Calculated properties

In the lab, KI (Fm-3m) shows a highest zone-centre phonon of 101 cm⁻¹ (film, far-infrared transmission).
Task: estimate the DFT-PBEsol result for KI [Fm-3m] (remark: without LO-TO splitting).
Answer: maximum zone-center phonon frequency (no LO-TO splitting) 99 cm⁻¹

Task: estimate the DFT-PBEsol result for LaBiAl2O6 [P4/mmm] (remark: doubtful).
Answer: hole effective mass (harmonic mean over directions) 1.228 mₑ

In the lab, unstrained Al9Sr5 (R-3m) shows a = 5.881, c = 35.71 Å (diffraction).
Q: What does DFT-PBE give for rhombohedral Al₉Sr₅ [R3̄m, #166] (+1% isotropic strain within the (0001) plane)?
A: The lattice parameter a is 5.925 Å, the unit cell dimension c is 35.57 Å, the theoretical density is 3.137 g cm⁻³, the avg. NN distance r_NN is 2.981 Å, the minimum first-shell coordination distance d_min of Al is 2.716 Å and the d_max from Al to its first coordination shell is 3.467 Å.

Q: What does DFT-PBE give for tetragonal Ba₄O₁₅PbTi₅ [P4/mmm, #123] (+2.25% isotropic strain within the (001) plane)?
A: The strain-induced change in total energy is 11.44 meV atom⁻¹ and the mean in-plane stress (negative in compression) is 6.224 GPa.

Measurements on HfO4Si (phase not stated) find a density of 6.97 g/cm³.
Q: What does DFT-PBE give for tetragonal HfO₄Si [P4̄m2, #115]?
A: The theoretical density is 7.181 g cm⁻³ and the lattice parameter a is 3.346 Å.

Task: estimate the DFT-r2SCAN result for 3R-CuInO₂.
Answer: computed minimum direct energy gap 1.166 eV

Q: What does DFT-PBE give for tetragonal AsIn₃Sb₂ [I4/mmm, #139] (ε_biax = -4.5% in the (001) plane, all other strains zero)?
A: The strain-induced change in total energy is 54.90 meV atom⁻¹ and the mean in-plane stress (negative in compression) is -7.790 GPa.

In experiments on CdSe (P63mc), the electron mass is 0.13 m_e (at Γ).
Q: What does DFT-r2SCAN give for wurtzite CdSe [P6₃mc, #186]?
A: The electron effective mass m* is 0.10 mₑ.

Task: estimate the GW (G0W0 from LDA) result for HfZrO4 [P-4m2].
Answer: computed band gap 6.12 eV

Q: What does HSE06@PBE give for a free-standing 2D crystal of BiInSe₃ (uniaxial strain of +3.6% in the sheet plane, transverse to the shortest primitive vector)?
A: The computed minimum direct energy gap is 1.306 eV.

Q: What does DFT (LDA) give for Sc2BiAlO6 [R3]?
A: The computed minimum direct energy gap is 2.699 eV.

Q: What does DFT-PBEsol give for monoclinic ordered Sn₀.₅Ge₀.₅ [P2/c, #13]?
A: The ΔE_f is 0.08 eV per atom.

Task: estimate the r²SCAN+D3(BJ) result for trigonal ordered Ga₀.₅Al₀.₅Se₀.₅S₀.₅ [P3m1, #156].
Answer: V/N 23.2 Å³/atom

Task: estimate the SevenNet-0 (machine-learned potential) result for trigonal AlHfN₂YZr₃ [P3m1, #156].
Answer: Hill-averaged shear modulus G_H 41.61 GPa, Hill-averaged Young's modulus 112.3 GPa, C11 184.0 GPa, C12 87.70 GPa, C13 96.44 GPa and C33 195.5 GPa

When unstrained BiTe (tsumoite, P-3m1) is measured, the density is 8.23 g/cm³.
Task: estimate the DFT-PBE result for cubic BiTe [Fm3̄m, #225] (+0.5% isotropic strain within the (110) plane).
Answer: theoretical density 8.104 g cm⁻³, avg. NN distance r_NN 3.248 Å, minimum first-shell coordination distance d_min of Bi 3.248 Å, d_max from Bi to its first coordination shell 3.269 Å and strain perpendicular to the (110) plane -0.782 %

Q: What does DFT-PBE give for rhombohedral ordered GaP₀.₆As₀.₄ [R3m, #160]?
A: The hole effective mass (harmonic mean over directions) is 0.144 mₑ.

Q: What does DFT-r2SCAN give for 2H-SZn (wurtzite-type initial configuration) (remark: doubtful: it includes the strain energy of another functional's geometry)?
A: The energy relative to the P63mc (form 1) phase is 0.91 meV atom⁻¹.

Task: estimate the rev-vdW-DF2 result for tetragonal FeTe [P4/nmm].
Answer: magnetization M 0.98 μ_B/atom

Task: estimate the CHGNet 0.3.0 (machine-learned potential) result for orthorhombic O₄RuV [Cmmm, #65] (remark: doubtful: it relaxed to a cell whose proportions differ from the given one's by over 8%).
Answer: V/N 10.7 Å³/atom

Task: estimate the r²SCAN+D3(BJ) result for monoclinic AsI₄Li [C2/m, #12].
Answer: electron effective mass m* 0.46 mₑ

Q: What does DFT-PBE give for orthorhombic ordered Cd₀.₈Mg₀.₂Te [Imm2, #44]?
A: The ΔE_f is -0.55 eV per atom.

Task: estimate the PET-OMat-S (machine-learned potential) result for rhombohedral Cr₃Si₄V [R3, #146] (remark: without LO-TO splitting).
Answer: maximum zone-center phonon frequency (no LO-TO splitting) 466 cm⁻¹

Q: What does DFT-r2SCAN give for monoclinic Ge₁₁Si₃ [Cm, #8]?
A: The hole effective mass (harmonic mean over directions) is 0.106 mₑ.

Q: What does DFT-r2SCAN give for orthorhombic C₂Ge₂PbSi₃ [Cmm2, #35] (-3% [001] uniaxial strain)?
A: The electronic density of states near the Fermi level (within about 0.2 eV) is 0.255 states/eV per atom, the strain-induced change in total energy is 5.933 meV atom⁻¹ and the σ (uniaxial, tension positive) is -3.800 GPa.

Task: estimate the DFT-PBEsol result for NiInSi [I4mm].
Answer: electronic density of states near the Fermi level (within about 0.2 eV) 0.540 states/eV per atom and Fermi velocity averaged over the Fermi surface 7.771 10⁵ m/s

Task: estimate the DFT-PBEsol result for trigonal CCrNNb [P3m1, #156] (at the lattice parameters of NbMoCN) (remark: doubtful).
Answer: electronic density of states near the Fermi level (within about 0.2 eV) 0.525 states/eV per atom and Fermi velocity averaged over the Fermi surface 2.236 10⁵ m/s

Task: estimate the DFT (LDA) result for tetragonal PtSe [P4₂/mmc, #131] (remark: doubtful).
Answer: electronic density of states near the Fermi level (within about 0.2 eV) 0.165 states/eV per atom

Task: estimate the PET-OMAD-S (machine-learned potential) result for monoclinic ordered Sc₀.₅In₀.₅N [Cm, #8] (shear strain of +2.4% between the [001] and [010] directions).
Answer: strain-induced change in total energy 0.944 meV atom⁻¹ and τ 0.846 GPa

Q: What does PET-OMat-S (machine-learned potential) give for RuCo8Ni [P3m1]?
A: The C44 is 84.12 GPa.

Q: What does r²SCAN+rVV10 give for monoclinic ordered WS₀.₇₅Se₀.₅Te₀.₇₅ [Pm, #6] (+1.5% isotropic strain within the (001) plane)?
A: The V/N is 23.4 Å³/atom.

Q: What does DFT (LDA) give for a free-standing 2D crystal of ordered W₀.₅Mo₀.₅S₂?
A: The electron affinity (EA) is 4.18 eV.

As measured, Si (R-3) has a bulk modulus of 108 GPa (Si-XII (r8), pressure derivative fixed at 5, compression).
Q: What does GFN1-xTB (tight binding) give for R8 Si?
A: The bulk modulus is 72 GPa.